| crystal | space group | case | method | remark | result | experiment |
|---|---|---|---|---|---|---|
| Mo2ReS5Se | Cm | 2D sheet, 2-layer stack | PBE+D3(BJ) | - | density of states within about 0.2 eV of the Fermi energy 0.465 states/eV per atom | - |
| ordered Hf0.5Zr0.5SeTe0.75S0.25 | - | 2D sheet | PBEsol | - | unit cell dimension a 7.514 Å; length of lattice vector b 13.03 Å; mean nearest-neighbor separation 2.666 Å; thickness d from the bottommost to the topmost atom 3.430 Å; average distance from Zr to its 6 nearest neighbors 2.748 Å | - |
| C14 HfAl2 | P63/mmc | neutral Hf vacancy, 36-atom cell, Hf-rich | PBEsol | - | formation energy E_f 3.04 eV | - |
| FeMnNi | I4mm | - | SevenNet-l3i5 (machine-learned potential) | - | C44 161.9 GPa | - |
| CdCl6Ge | - | 2D sheet | PBEsol | - | ionization potential (IP) 7.66 eV | - |
| PtSnTe4(110) | Imma | slab thickness = 5.7 Å | PBEsol | - | mean nearest-neighbor separation 2.636 Å; distance between the top and bottom atomic planes of the slab 4.314 Å; shortest interatomic distance 2.572 Å | - |
| Si5Sn(11-20) | P3m1 | 8.0 Å slab, dangling bonds saturated with H | PBE0 | - | computed direct gap E_g,dir 2.482 eV | - |
| Ag4WO4 | I4/mmm | (001) surface, 7.3 Å film | PBE | - | electron affinity χ 4.90 eV | - |
| S10Sn4Zr | P-3m1 | - | PBE+D3(BJ) | - | computed widest DOS gap near the Fermi level E_F 0.930 eV; computed energy of the lowest unoccupied state relative to the highest occupied state 0.930 eV | - |
| In2Mg5 | C2/m | - | r2SCAN | doubtful: it includes the strain energy of another functional's geometry | formation energy per atom -0.12 eV/atom | - |
| rock-salt AgCl | Fm-3m | (001) surface, 8.2 Å film | PBEsol | - | electron affinity χ 4.43 eV | AgCl (Fm-3m): electron affinity = 3 eV |
| Cs2PtI6 | Fm-3m | - | SevenNet-0+D3(BJ) (machine-learned potential) | - | atomic volume 40.3 A^3/atom | volume = 38.59 Å³/atom (diffraction) |
| ZrTiSi2 | P21/m | (010) surface, 5.5 Å film | PBE | doubtful: it includes the strain energy of another functional's geometry | surface energy 1.82 J/m2 | - |
| 3R-tungsten diselenide | - | - | PBE+D3(BJ) | - | maximum zone-centre vibrational frequency of the computational cell 302.0 cm^-1 | - |
| BrCl5Rb2Sn | I4mm | - | PBE | - | CBM effective mass 0.54 m_0 | - |
| NiTi2(111) | Fm-3m | slab thickness = 16.7 Å | LDA | doubtful: it includes the strain energy of another functional's geometry | surface energy 1.72 J/m2 | - |
| CsRbI2 | R-3m | (11-20) surface, 13.5 Å film | PBE+D4 | - | ionization potential (IP) 5.14 eV | - |
| rhombohedral gallium fluoride | - | - | PBE | - | atomic volume 12.5 A^3/atom | volume = 11.77 Å³/atom (293 K, diffraction) |
| ordered W0.5Mo0.5GeSi(100) | C2/m | slab thickness = 12.1 Å | PET-MAD-S 1.6 (machine-learned potential) | - | surface energy 1.64 J/m2 | - |
| B4V3(100) | Immm | slab thickness = 4.4 Å | LDA | - | E_vac − E_F 5.11 eV | - |
| AgInBr4 | P21/c | - | r2SCAN | - | reciprocal of the direction-averaged inverse hole effective mass 1.305 m_0 | - |
| ferroelectric orthorhombic hafnium oxide(100) | - | slab thickness = 7.8 Å | HSE06@PBE | - | computed band gap 5.85 eV | bulk HfO2 (phase not stated): band gap = 5.5 eV (bulk) |
| Al2GaN3 | Cm | Sn-for-Al substitution (site 2 of 4), 1/12 substitution | r2SCAN | - | unit cell dimension a 11.63 Å; length of lattice vector b 3.164 Å; unit-cell edge length c 7.477 Å; average distance from the dopant site to its 4 nearest neighbors 2.136 Å; relative change in volume per atom 3.141 % | - |
| gallium selenide (GaSe) | - | 2D sheet | PBEsol | - | ionization potential (IP) 5.87 eV | - |